Simulation summary

crystal; space group; case; theory; remark; result; experimental value
orthorhombic NdNiAl₄; Cmcm, no. 63; -; GGA-PBE; -; ΔEf -0.55 eV per atom; -
tetragonal Pb₂ZnH₆; I4/mmm, no. 139; -; GGA-PBEsol; -; "theoretical density 8.011 g cm⁻³; average nearest-neighbor distance ⟨dNN⟩ 2.033 Å; lattice parameter a 3.558 Å; cell length c 15.91 Å"; -
orthorhombic ordered MnGa₀.₅Al₀.₅; Pmmm, no. 47; AFM, alternating (100) planes; RPBE; -; net spin moment 0.00 μB/atom; -
trigonal TiSn₃S₅Se₃; P3m1, no. 156; uniaxial strain ∥ [1-100]: +1.2%; LDA; doubtful: the cells may differ in a second way, such as a distortion that only some of them made, so their differences needn't come from the stated change; computed lowest direct bandgap 0.257 eV; -
orthorhombic ordered ZnS₀.₂₅Se₀.₅Te₀.₂₅; Amm2, no. 38; -; LDA; -; "lattice parameter a 3.979 Å; b-axis lattice constant 7.957 Å; cell length c 11.23 Å; theoretical density 5.408 g cm⁻³; average nearest-neighbor distance ⟨dNN⟩ 2.381 Å"; -
monoclinic ordered Na₀.₂₅Rb₀.₇₅H; C2, no. 5; -; r²SCAN; -; ΔEf -0.22 eV per atom; -
rock-salt TlBr; Fm-3m; -; GGA-PBEsol; -; computed lowest direct bandgap 1.807 eV; TlBr (Pm-3m): smallest direct gap = 3.02 eV
orthorhombic V₂S₅ (vanadium pentasulfide); Cmmm, no. 65; at p = 1.5 GPa; GGA-PBE; -; net spin moment 0.12 μB/atom; -
CaZnBr₄; -; nanosheet; GGA-PBEsol; -; ionization potential (IP) 7.32 eV; -
ZrTiSn2S8; -; sheet; GGA-PBE; -; E_vac − E_CBM 6.30 eV; -
monoclinic KInP₂S₇; C2, no. 5; -; optB88-vdW; doubtful; hole effective mass (harmonic mean over directions) 1.117 m₀; -
orthorhombic LaCuZn; Imm2, no. 44; -; PBE+D3(BJ); -; mean atomic volume 20.5 A^3/atom; -
orthorhombic HfTaNb₂Si₄; Pmmm, no. 47; at p = 10 GPa; GGA-PBE; -; "lattice parameter a 3.572 Å; b-axis lattice constant 4.578 Å; cell length c 7.508 Å; theoretical density 8.895 g cm⁻³; average nearest-neighbor distance ⟨dNN⟩ 2.582 Å; minimum first-shell coordination distance d_min of Si 2.567 Å"; -
orthorhombic Ta₂O₅ (tantala); Pmm2, no. 25; uniaxial strain ∥ [001]: +0.5%; r²SCAN; -; electron band mass 0.59 m₀; -
monoclinic ordered Sc₀.₃₇₅Ga₀.₂₅Al₀.₃₇₅N; Pm, no. 6; -; AM05; doubtful: it includes the strain energy of another functional's geometry; ΔEf -1.19 eV per atom; -
ZnWO₄ (zinc tungstate); -; nanosheet; HSE06@PBE; -; computed band gap 5.57 eV; -
monoclinic Hf₃TiAlSi₃; Pm, no. 6; -; GGA-PBEsol; -; "lattice parameter a 5.240 Å; b-axis lattice constant 3.719 Å; cell length c 6.852 Å; theoretical density 8.639 g cm⁻³; average nearest-neighbor distance ⟨dNN⟩ 2.549 Å; lattice angle β of the conventional cell 90.81 deg"; -
Cd4HfSnO8; P2/m; -; GGA-PBE; -; electron band mass 0.18 m₀; -
cubic AgCu₂Sn; F-43m, no. 216; -; PET-OMat-S (machine-learned potential); -; ΔEf 0.12 eV per atom; -
tetragonal WSi2; I4/mmm; -; PET-OMat-S (machine-learned potential); -; mean atomic volume 13.7 A^3/atom; volume = 13.48 Å³/atom (diffraction)
cubic AuCuNiSn; F-43m, no. 216; -; r2SCAN+rVV10; doubtful: it includes the strain energy of another functional's geometry; ΔEf 0.10 eV per atom; -
cubic Pt (platinum); Fm-3m, no. 225; -; GGA-PBE; -; elastic tensor component C44 60.57 GPa; C44 = 76.5 GPa (fcc)
Cr2PAs; P-6m2; at 3 GPa; GGA-PBE; -; mean atomic volume 14.5 A^3/atom; -
η-W₄Ni₂C; -; -; GGA-PBE; -; largest local spin magnetic moment μ_spin 0.000 μ_B; -
hexagonal silver(I) oxide; -; -; revPBE+D3(BJ); -; Debye temperature ΘD from the average sound velocity 248.8 K; Ag2O (Pn-3m): Debye temperature = 90 K
tetragonal Er₂Fe₃CoSi₄; P-4m2, no. 115; -; GGA-PBE; -; mean atomic volume 14.6 A^3/atom; -
trigonal RhCuAl₃; P-3m1, no. 164; -; GGA-PBE; -; computed band gap 0.00 eV; -
RuNiCo3; I4mm; -; PET-OMat-S (machine-learned potential); -; ΔEf 0.19 eV per atom; -
tetragonal ordered KInI₀.₅Cl₀.₅Br; P4mm, no. 99; at the lattice parameters of Tl₂In₂IClBr₂; PBE0; -; computed lowest direct bandgap 3.822 eV; -
Rb5CuSe3; P-62m; +3% biaxial strain in the (11-20) plane, other dimensions held; PET-OMat-S (machine-learned potential); -; minimum optical phonon frequency ω_min at the Γ point (imaginary modes negative) 31.68 cm^-1; -
trigonal ordered W₀.₅Mo₀.₅Se₁.₅Te₀.₅; P3m1, no. 156; -; HSE06@PBE; -; computed lowest direct bandgap 1.900 eV; -
tetragonal Li₄BN₂Cl; P4/mmm, no. 123; -; GGA-PBEsol; without LO-TO splitting; maximum zone-center phonon frequency (no LO-TO splitting) 1661 cm^-1; -